Calculated properties

Calculations on tetragonal TiWO$_5$ (I4mm) (12 GPa) with HSE06 yield a calculated smallest direct gap of 2.252 eV.
Calculations on cubic CdZnGa$_4$O$_8$ (F$\bar{4}$3m) (uniaxial strain ε = +3% along [001]) with PBEsol yield a density ρ of 6.298 g/cm3, an average nearest-neighbour interatomic distance of 2.001 angstrom, a distance from gallium to the closest atom in its first coordination shell of 1.978 angstrom, a maximum first-shell bond length around gallium of 2.070 angstrom and a mean lateral strain ε$_{lat}$ of -1.159 %.
Calculations on Rb3TaNb2O9 (Cm) with HSE06@PBE yield a calculated smallest direct gap of 4.488 eV.
Calculations on trigonal GaIn$_2$PAs$_2$ (P3m1) with PET-OMAD-S (machine-learned potential) yield a compression modulus of 60 GPa.
Calculations on hexagonal RuCrCN (P6$_3$mc) with r2SCAN yield an average volume per atom of 9 A^3/atom.
With revTPSS, we obtain for BaTi2HfO6 (P4/mmm) (at 4 GPa) a calculated VBM–CBM gap of 0.0 eV.
With PBEsol, we obtain for tetragonal Cs$_2$YAgCl$_6$ (P4/mmm) (ordered P4/mmm structure with 67% unlike-atom pairs) an average volume per atom of 30 A^3/atom.
Calculations on rhombohedral In$_2$TeSe (R3m) with vdW-DF-C09 yield an E$_{form}$ of -0.4 eV/atom.
Calculations on Nb2O5 (Pbam) with r2SCAN yield a calculated VBM–CBM gap of 3.0 eV. Measurements on Nb2O5 (amorphous) find a band gap of 3.4 eV.
Calculations on SnSi7C8 (R3m) with PET-MAD-S 1.6 (machine-learned potential) yield a VRH shear modulus G of 154.9 GPa, a VRH Young's modulus of 367.6 GPa, an elastic constant C$_{11}$ of 432.4 GPa, an elastic constant C$_{12}$ of 88.69 GPa, an elastic constant C$_{13}$ of 57.91 GPa and an elastic constant C$_{33}$ of 486.2 GPa.
Calculations on orthorhombic Ag$_5$NiSn$_2$ (Pmm2) ([001]–[010] shear strain: +6.75%) with r2SCAN yield a N(E) within ~0.2 eV of E$_F$ of 0.346 states/eV per atom, an energy relative to the unstrained structure of 3.970 meV/atom and a shearing stress of 1.122 GPa.
With PET-OMAD-S (machine-learned potential), we obtain for monoclinic Ca$_4$SnPbO$_8$ (P2/m) (biaxially strained by -3% in the (100) plane) an energy relative to the unstrained structure of 18.46 meV/atom and a half-trace of the in-plane stress tensor (compression negative) of -7.751 GPa.
With PBE, we obtain for cubic KRbMn$_2$F$_6$ (Fm$\bar{3}$m) (biaxially strained by +0.75% in the (001) plane) a density ρ of 3.668 g/cm3, an average nearest-neighbour interatomic distance of 2.317 angstrom, a distance from fluorine to the closest atom in its first coordination shell of 2.126 angstrom, a maximum first-shell bond length around fluorine of 2.154 angstrom and a strain perpendicular to the (001) plane of -0.558 %.
Calculations on hexagonal indium nitride with PET-MAD-S 1.6 (machine-learned potential) yield an average volume per atom of 16 A^3/atom. When it is measured, the volume is 15.39 Å³/atom (diffraction).
Calculations on a 2D form of MoS$_2$ (molybdenum disulfide) (+1.5% uniaxial strain along the shortest lattice vector) with HSE06 yield a VBM depth below vacuum of 6.3 eV.
Calculations on tetragonal SrFe$_2$TiO$_6$ (P4/mmm) with LDA (remark: doubtful: it includes the strain energy of another functional's geometry) yield an E$_{form}$ of -2.1 eV/atom.
With LDA, we obtain for cubic perovskite cesium cadmium fluoride (remark: doubtful) a hole effective mass m$_h$* harmonically averaged over directions of 0.894 m₀.
Calculations on cubic NaW$_2$O$_4$ (Fd$\bar{3}$m) with WC yield a calculated VBM–CBM gap of 0.0 eV.
Calculations on orthorhombic Ca$_2$CdMn$_2$O$_7$ (Cmcm) with r2SCAN yield a largest atomic spin magnetic moment of 2.880 μ_B.
With PBE, we obtain for hexagonal perovskite rubidium nickel chloride (uniaxial strain ε = -1% along [0001]) a largest atomic spin magnetic moment of 1.485 μ_B, an energy relative to the unstrained structure of 0.517 meV/atom and a uniaxial stress σ (positive in tension) of -0.488 GPa. As measured, unstrained RbNiCl3 (P63/mmc) has an ordered moment of 1.2 μB (for Ni, neutron diffraction).
Calculations on tetragonal Li$_2$SrNb$_2$Se$_7$ (I4/mmm) with PBE yield a N(E) within ~0.4 eV of E$_F$ of 0.350 states/eV per atom.
With r2SCAN, we obtain for orthorhombic SiO$_2$ (silica) (Pccn) a maximum first-shell bond length around silicon of 1.621 angstrom.
With PBE, we obtain for tetragonal NbCoNiAl (P4mm) a density ρ of 7.581 g/cm3, an average nearest-neighbour interatomic distance of 2.515 angstrom, a unit-cell edge length a of 2.785 angstrom, a c lattice constant of 6.706 angstrom and a mean bond length between the Nb site and its 14 nearest neighbours of 2.823 angstrom.
Calculations on cubic potassium bismuthide with r2SCAN yield a unit-cell edge length a of 8.602 angstrom, a density ρ of 3.405 g/cm3 and an average nearest-neighbour interatomic distance of 3.725 angstrom. As measured, it has a = 8.805 Å (powder X-ray diffraction). As measured, K3Bi (hexagonal, P63/mmc) has a density of 2.98 g/cm³ (calculated (X-ray) density).
With PBEsol, we obtain for FeNi3 (P4/mmm) a density ρ of 9.114 g/cm3, an average nearest-neighbour interatomic distance of 2.456 angstrom, a unit-cell edge length a of 2.456 angstrom, a c lattice constant of 7.005 angstrom and a mean bond length between the Ni site and its 12 nearest neighbours of 2.462 angstrom.
Calculations on hexagonal WMoS$_2$Se$_2$ (P$\bar{6}$m2) (ε$_{biax}$ = +3% in the (0001) plane, all other strains zero) with GFN1-xTB (tight binding) (remark: doubtful: it relaxed to a cell whose proportions differ from the given one's by over 8%; without LO-TO splitting) yield a top zone-centre optical mode of 381 cm-1.
Calculations on TlO4Cl (F-43m) (+3% biaxial strain in the (001) plane, other dimensions held) with LDA yield an energy relative to the unstrained structure of 5.539 meV/atom and a half-trace of the in-plane stress tensor (compression negative) of 1.630 GPa.
With rVV10, we obtain for hexagonal W$_3$MoSe$_8$ (P$\bar{6}$m2) an average nearest-neighbour interatomic distance of 2.572 angstrom, a unit-cell edge length a of 3.353 angstrom, a c lattice constant of 26.34 angstrom and a mean bond length between the Se site and its 3 nearest neighbours of 2.572 angstrom.
Calculations on Cs2NaInCl6 (Fm-3m) (+1.6% biaxial strain in the (001) plane) with PBEsol yield a density ρ of 3.458 g/cm3, an average nearest-neighbour interatomic distance of 2.779 angstrom, a distance from chlorine to the closest atom in its first coordination shell of 2.506 angstrom, a maximum first-shell bond length around chlorine of 2.802 angstrom and a strain perpendicular to the (001) plane of -0.782 %.
With SevenNet-l3i5 (machine-learned potential), we obtain for ZnGeN2 (R3m) an average volume per atom of 12 A^3/atom. Measurements on ZnGeN2 (Pna21) find a volume of 11.40 Å³/atom (diffraction).
With HSE06@PBE, we obtain for monoclinic ZrSi$_5$N$_8$ (Pm) a calculated smallest direct gap of 4.079 eV.
With PBEsol, we obtain for tetragonal GaSb (gallium antimonide) (I$\bar{4}$m2) (-2.25% uniaxial deformation along [110], cell otherwise fixed) a lowest zone-center optical phonon frequency (negative if imaginary) of 55.80 cm-1.